First-principles data

Formula	Space group	Case	Functional	Remark	Result	lab value
AsPSnZn	I212121	-1.5% uniaxial deformation along [001]	DFT (PBEsol)	-	longest As–neighbour distance in the first coordination sphere 2.596 Å; average transverse strain 0.518 %	-
Fe2Mn	I4/mmm	-	DFT (PBEsol)	doubtful	a-axis length 2.428 Å; lattice constant c 10.57 Å; crystal density 8.875 g/cm^3; mean nearest-neighbour (NN) spacing 2.428 Å; min. Fe–1NN distance 2.428 Å; longest Fe–neighbour distance in the first coordination sphere 2.512 Å	-
ordered Si0.5Ge0.5	R-3m	biaxial ε_∥ = -1%, (0001) plane	Tersoff (force field)	without LO-TO splitting	maximum zone-center phonon frequency (no LO-TO splitting) 506 cm⁻¹	Si0.5Ge0.5 (diamond-type random alloy, Fd-3m): highest zone-centre phonon 490 cm⁻¹ (film, 300 K, Raman scattering)
elemental cerium	Fm-3m	initial structure: C2/m	PET-OMat-S (machine-learned potential)	-	mean atomic volume 26.4 A^3/atom	Ce (P63/mmc): volume 34.38 Å³/atom (diffraction)
B6N5P	R32	-	rev-vdW-DF2	-	ΔE_f -0.88 eV atom⁻¹	-
ordered Ta0.5Nb0.5C	P3m1	-	PET-MAD-S 1.6 (machine-learned potential)	-	bulk modulus K 238 GPa	-
delta-hafnium(III) nitride	-	-	PET-OMAD-S (machine-learned potential)	-	ΔE_f -1.94 eV atom⁻¹	formation enthalpy -88.2 kcal/mol (B1, 298 K)
Mo3NbSe8	Pmm2	-	DFT (PBE)	doubtful	electronic density of states near the Fermi level (within about 0.4 eV) 0.275 states/eV per atom	-
VPO5	C2/c	-	DFT (PBE)	doubtful: it includes the strain energy of another functional's geometry	ΔE_f -2.08 eV atom⁻¹	VPO5 (phase not stated): formation enthalpy -1658.5 kJ/mol (298 K)
Sr2HfTiO6	P4/mmm	+3% biaxial strain in the (001) plane	DFT (PBE)	-	strain energy 24.30 meV atom⁻¹; avg. in-plane stress (+ = tension) 9.418 GPa	-
CInMn3	Pm-3m	lattice parameters set to Ti3InC values	r2SCAN meta-GGA	-	electronic density of states near the Fermi level (within about 0.2 eV) 0.603 states/eV per atom; degree of spin polarisation around E_F 1.71 %; largest atomic spin magnetic moment 3.699 μB	-
Li3Zn	Fm-3m	-	vdW-DF2	-	bulk modulus K 24 GPa	-
In2GaAlO6	R3	+1% uniaxial strain along [0001]	DFT (PBEsol)	-	average transverse strain -0.194 %	-
Ba2HfO6Zr	P4/mmm	pressure: 6 GPa	MACE-MPA-0 (machine-learned potential)	-	mean atomic volume 14.6 A^3/atom	-
BaSrH4	P4/mmm	-	HSE06@PBE	-	computed E_gap 1.57 eV	-
Mn3SiC	I4/mcm	-	DFT (PBE)	-	mean atomic volume 10.6 A^3/atom	-
BaO9Pb3Sr2	P-3m1	-	DFT (PBE)	-	crystal density 7.434 g/cm^3; mean nearest-neighbour (NN) spacing 2.297 Å; a-axis length 6.093 Å; lattice constant c 7.491 Å; ⟨d_NN⟩ (Pb site, 6-fold coordination) 2.159 Å	-
Ba2O6TiZr	P4/mmm	ε = +2% along [100], all other strain components zero	LAK	-	effective mass of electrons 0.71 m₀	-
ordered In0.5Ga0.5Sb	Cm	-	DFT (PBE)	-	ΔE_f -0.14 eV atom⁻¹	-
cubic lanthanum aluminium oxide	-	biaxial ε_∥ = +2%, (111) plane	HSE03	-	computed E_gap 4.42 eV	unstrained LaAlO3 (rhombohedral perovskite, R-3c): band gap 5.5 eV (single crystal, 300 K, VUV optical absorption)
GaN4ScY2	P4mm	-	DFT (PBEsol)	-	crystal density 5.745 g/cm^3; mean nearest-neighbour (NN) spacing 2.160 Å; a-axis length 3.328 Å; lattice constant c 9.097 Å; ⟨d_NN⟩ (Ga site, 6-fold coordination) 2.281 Å	-
cuprous aluminum tetrabromide	C2/m	-	DFT-LDA	-	computed smallest direct gap 1.380 eV	CuAlBr4 (P-42c): optical gap 4.39 eV (powder, diffuse reflectance onset)
ordered LiCl0.75Br0.25	Cmmm	-3% uniaxial deformation along [100]	revPBE	-	computed smallest direct gap 5.518 eV	-
CdMg2O8Zn5	Cm	biaxial ε_∥ = +1%, (001) plane	MACE-MPA-0 (machine-learned potential)	-	mean atomic volume 13.0 A^3/atom	-
GeRb2S3	C2/m	-	HSE06@PBE	-	computed E_gap 3.31 eV	-
Ba5BiCo2O10	Cm	-	PBE+U	-	ΔE_f -2.35 eV atom⁻¹	-
ordered Si0.25Ge0.75O2	Immm	-	DFT (PBEsol)	-	computed E_gap 2.26 eV	-
ordered Sn1.5Ge1.5As4	R3	-3% uniaxial deformation along [0001]	DFT (PBE)	without LO-TO splitting	maximum zone-center phonon frequency (no LO-TO splitting) 243 cm⁻¹	-
manganese aluminium boride MAB phase	-	-	DFT (PBEsol)	-	mean atomic volume 8.8 A^3/atom	volume 9.35 Å³/atom (diffraction)
V2O5	P-1	+2% biaxial strain in the (100) plane	PBE+D3(BJ)	-	effective mass of electrons 3.47 m₀	-
F4H4InN	I4/mcm	-	DFT-LDA	-	ΔE_f -1.75 eV atom⁻¹	-
AlB3N2P2	P3m1	-	DFT (PBEsol)	doubtful: the gap is so narrow that the bands may be crossed or inverted	computed smallest direct gap 0.087 eV	-